cubic cerium dialuminide (Fd-3m, cubic) by optB86b-vdW => volume 20.7 Å³/atom [observed: volume 21.74 Å³/atom (diffraction)]